DFT results

SCAN gives Al2SiSe (I-42d, tetragonal) (at p = 4 GPa) a volume of 22.1 Å³ per atom.

PET-OMAD-S+D3(BJ) (machine-learned potential) predicts that perfluoromethane phase II (at p = 1.5 GPa) has a volume of 11.7 Å³ per atom. Measurements on CF4 (C2/c) at ambient pressure find a volume of 13.28 Å³/atom (diffraction).

MACE-MPA-0 (machine-learned potential) predicts that Cu4PdSn (C2, monoclinic) has a volume of 14.1 Å³ per atom.

PET-OMAD-S (machine-learned potential) predicts that BaCaMg2Bi4 (Imma, orthorhombic) has a volume of 31.3 Å³ per atom.

r2SCAN meta-GGA gives Cu2Bi2ZrO4SeS (Cmcm, orthorhombic) a volume of 15.0 Å³ per atom.

EAM (force field) predicts that Pd5Au2Cu (I4/mmm, tetragonal) (+1.5% [100] uniaxial strain) has a volume of 15.0 Å³ per atom.

HSE06 hybrid DFT gives Al5SeP4 (R-3m, rhombohedral) a volume of 16.7 Å³ per atom.

r2SCAN meta-GGA predicts that zircon (ZrSiO4) (-1% (110) biaxial strain) has a volume of 10.9 Å³ per atom. Experimentally, unstrained ZrSiO4 (I41/amd) has a volume of 10.95 Å³/atom (diffraction).

r2SCAN+D3(BJ) predicts that YSeCl (Pmmn, orthorhombic) has a volume of 28.5 Å³ per atom.

PET-OMat-S (machine-learned potential) gives InGa3Sb3As (R3m) (-2% uniaxial strain along [11-20]) a volume of 29.6 Å³ per atom.

MACE-MPA-0 (machine-learned potential) gives Zn4Cd6SeSTe8 (P1) (+1% biaxial strain in the (001) plane) a volume of 32.3 Å³ per atom.

r2SCAN meta-GGA predicts that RbCrI3 (C2/m) has a volume of 39.6 Å³ per atom. In experiments on RbCrI3 (C2), the volume is 37.65 Å³/atom (diffraction).

r2SCAN meta-GGA gives GeV5C5Sn (Pmm2) a volume of 13.7 Å³ per atom.

MACE-MPA-0 (machine-learned potential) gives HgZn3STe3 (R3m, rhombohedral) a volume of 29.2 Å³ per atom.

PET-OMat-S+D3(BJ) (machine-learned potential) gives C4H6O2 (P21/c) a volume of 8.6 Å³ per atom. Experimentally, it has a volume of 8.96 Å³/atom (180 K, diffraction).

HSE06 hybrid DFT gives SrSnSe3 (Pm-3m) a volume of 29.1 Å³ per atom.